(0001) PtTi3C2 surface [P63/mmc, #194]
functional: r2SCAN meta-GGA
γ_surf: 2.03 J m⁻²

cubic Laves phase Ir2U
functional: r2SCAN meta-GGA
average volume per atom: 17.8 Å³/atom
measured: volume = 17.64 Å³/atom (diffraction)

CdCu2GeTe2S2 [C2, #5], Al at an interstitial site
functional: r2SCAN, against HSE06's band edges
donor ionization energy ΔED from the conduction band edge: 0.08 eV
energy of the defect's acceptor level (E_VBM = 0): 0.96 eV
trap depth of the deepest defect level, relative to the nearest band edge: 0.08 eV

post-perovskite magnesium metagermanate, interstitial O
functional: the study of a defect (r2SCAN, against HSE06's band edges)
defect formation energy for a midgap Fermi level, minimized over the allowed atomic chemical potentials: 3.28 eV
midgap interstitial formation energy E_form relative to the elemental phase: 2.18 eV